Computed values

Task: estimate the LDA result for SnZrSe4 [P2/m].
Answer: volume 24.4 Å^3/atom

Q: What does MACE-MPA-0 (machine-learned potential) give for Sn2Ni3(100) surface [Pnma] (10.6 Å film)?
A: The γ_surf is 1.30 J/m^2.

Q: What does MACE-MPA-0 (machine-learned potential) give for a neutral vacancy on the Si sublattice (site 3 of 3) in Ge2Si5C [Pmm2] (32-atom cell, from the pure elements)?
A: The formation energy is 1.22 eV.

Q: What does GGA-PBE give for a C substitutional on N (site 2 of 4) in ordered AlTa0.5Nb0.5N2O [P1] (6.25% C)?
A: The length of lattice vector a is 5.486 Å, the unit-cell edge length b is 5.833 Å, the lattice parameter c is 5.850 Å, the mean dopant-site bond length (CN = 3) is 1.983 Å and the volume change per atom is 0.956 %.

Task: estimate the r²SCAN result for Ta substituting for W in a sheet of Cu2WP2Cl2 (1 in 4) (remark: doubtful).
Answer: ionisation energy 4.59 eV

Q: What does GGA-PBE give for InSc2N3(100) surface [C2/m] (13.6 Å film) (remark: doubtful: it includes the strain energy of another functional's geometry)?
A: The γ_surf is 0.88 J/m^2.

Task: estimate the PBE+U result for CuInSnGeO6 [R3].
Answer: average DOS within approximately ±0.4 eV of the Fermi level 0.071 states/eV per atom

Q: What does GGA-PBE give for CoFe4(001) surface [I4/mmm] (21.4 Å film)?
A: The work function Φ is 3.88 eV.

Q: What does GGA-PBEsol give for Cl substituting for S in K2S [Fm-3m] (1 in 8)?
A: The calculated widest DOS gap near the Fermi level E_F is 1.988 eV and the calculated gap between the highest occupied and lowest unoccupied levels is 0.000 eV.

Q: What does GGA-PBEsol give for SnTiSrBaO6(100) surface [I-4] (8.5 Å film)?
A: The average nearest-neighbor distance ⟨d_NN⟩ is 2.050 Å, the vertical distance between the film's topmost and bottommost nuclei is 7.959 Å and the shortest interatomic contact is 1.753 Å.

Q: What does GGA-PBEsol give for Cr3S4 [C2/m] (remark: not the ground state)?
A: The length of lattice vector a is 11.95 Å, the unit-cell edge length b is 3.350 Å, the lattice parameter c is 5.880 Å, the mass per unit volume is 4.550 g cm⁻³, the average nearest-neighbor distance ⟨d_NN⟩ is 2.327 Å and the angle between the a and c axes of the conventional cell is 118.2 °.
In experiments on it, b = 3.428 Å (powder, X-ray diffraction, on the paper's own axes) and the density is 4.12 g/cm³ (brezinaite).

Q: What does GGA-PBEsol give for the neutral H interstitial in MnRb2Te2 [C2/c] (30-atom cell)?
A: The largest displacement of a host atom is 0.295 Å.

Task: estimate the SCAN result for ordered Zn0.5Hg0.5In2S4 [F-43m].
Answer: hole effective mass m_h* harmonically averaged over directions 1.050 m_e

Q: What does r2SCAN+D3(BJ) give for mercurous sulfate [P2/c]?
A: The average distance between S and its 4 nearest neighbours is 1.483 Å.

Q: What does PET-MAD-S 1.6 (machine-learned potential) give for Sn2Au2CuAg [Immm]?
A: The Hill shear modulus is 22.44 GPa, the polycrystalline Young's modulus (Hill) is 62.08 GPa, the Poisson's ratio (Hill) is 0.384, the aggregate compressional wave velocity V_P is 3.212 km s⁻¹, the transverse elastic wave velocity in the polycrystal is 1.396 km s⁻¹ and the θ_D from elastic constants is 175.0 K.

Q: What does optB88-vdW give for a Zr substitutional on Ti in 1T-titanium diselenide (1 in 9)?
A: The average DOS within approximately ±0.4 eV of the Fermi level is 0.339 states/eV per atom.

Task: estimate the GGA-PBE result for a (001)-oriented surface of villiaumite (sodium fluoride) (11.3 Å film).
Answer: ionisation energy 6.79 eV

Q: What does GGA-PBE give for ordered Ga0.6Al0.4Sb(11-20) surface [R3m] (8.8 Å film)?
A: The average nearest-neighbor distance ⟨d_NN⟩ is 2.679 Å, the vertical distance between the film's topmost and bottommost nuclei is 7.204 Å and the shortest interatomic contact is 2.666 Å.

Task: estimate the LDA result for the (0001) surface of SnGe [P-6m2] (7.0 Å film, hydrogen-capped).
Answer: work function Φ 4.55 eV

Task: estimate the HSE06@PBE result for Ga3Al2AsSb4 [Cm].
Answer: calculated E_gap 1.30 eV

Task: estimate the GGA-PBEsol result for a neutral Zn vacancy in Mg2ZnO3 [P-3m1] (24-atom cell, from the pure elements).
Answer: formation energy 5.47 eV

Task: estimate the r²SCAN result for a Si substitutional on As in ordered GaP0.5As0.25Sb0.25 [R3m] (1 in 4) (remark: doubtful).
Answer: substitutional energy 1.05 eV

Q: What does GGA-PBEsol give for a Rb substitutional on K in double perovskite AgKCs2F6 (1 in 4) (remark: doubtful: the average over energy may be far from the value at the Fermi level itself, and can even change the other way)?
A: The average DOS within approximately ±0.4 eV of the Fermi level is 0.546 states/eV per atom.

Q: What does GGA-PBE give for TaTiSiGe(100) surface [Pmmn] (3.6 Å film)?
A: The work function Φ is 4.01 eV.